First-principles data

With r2SCAN, we obtain for tetragonal ordered Zn0.25Cd0.75Te (I-42m) a theoretical Eg of 1.27 eV.
With evGW0@PBEsol, we obtain for SrPdF6 (Fm-3m) (on the lattice of CaPdF6) a theoretical Eg of 7.14 eV.
Calculations on rhombohedral Ba2AuN (R3m) with mBEEF yield a theoretical Eg of 1.13 eV.
Measurements on Cu (Fm-3m) find a Poisson's ratio of 0.355 (polycrystal, 99.9% purity). Measurements on Cu (phase not stated) find a longitudinal speed of sound of 4.76 km/s (bulk (plate) velocity, annealed). With PBEsol, we obtain for hcp Cu (P63/mmc) (remark: doubtful: two programs disagree under PBEsol) a single-crystal elastic constant C11 of 247.1 GPa, a Poisson's ratio (Voigt–Reuss–Hill average) of 0.343 and a longitudinal sound speed in the polycrystalline material of 5.096 km/s.
With optPBE-vdW, we obtain for NbWSSe3 (P3m1) a bulk modulus B0 of 43 GPa.
With PBEsol, we obtain for orthorhombic Pd5Ag3 (Cmmm) (+0.8% [010] uniaxial strain) (remark: without LO-TO splitting) a highest phonon wavenumber at q = 0 (without LO–TO splitting) of 212 cm^-1.
Calculations on MgAgAsO4 (Cmcm) with r²SCAN+D3(BJ)-ATM yield an enthalpy of formation of -1.66 eV/atom.
Calculations on Sc3Ag2Zn3 (P-62m) with r2SCAN (remark: doubtful: the k-mesh, or the interpolation on it, may be too coarse) yield a unit cell dimension a of 6.880 Å and a unit-cell edge length c of 3.699 Å.
Calculations on PtSnTe3S (P3m1) with rVV10 yield an enthalpy of formation of -0.30 eV/atom.
Calculations on trigonal Mo4CuAl3 (P3m1) with HISS+SOC yield a density of states N(E) averaged over approximately EF ± 0.2 eV of 0.500 states/eV per atom.
With GW (G₀W₀@HSE06), we obtain for triclinic GaPOS3 (P1) a theoretical Eg of 5.21 eV.
With HSE06, we obtain for bcc vanadium a density of states N(E) averaged over approximately EF ± 0.2 eV of 1.315 states/eV per atom and an average vF of 5.226 10⁵ m/s.
Experiment gives unstrained GaSe (R3m) a band gap of 2.0 eV. With LDA, we obtain for gamma-gallium selenide (R3m) (+4.5% [11-20]/[1-100] shear strain) a theoretical lowest direct band-gap energy E_dir of 0.721 eV.
With PET-OMat-S (machine-learned potential), we obtain for HfZrVN3 (P63mc) a lowest optical phonon frequency at Γ (imaginary shown as negative) of 47.60 cm^-1.
With MEAM (force field), we obtain for orthorhombic VPd2 (Immm) (-0.8% [001] uniaxial strain) (remark: without LO-TO splitting) a highest phonon wavenumber at q = 0 (without LO–TO splitting) of 253 cm^-1.
With HSE06, we obtain for tetragonal YZr2Pt2Rh (I4mm) an enthalpy of formation of -1.11 eV/atom.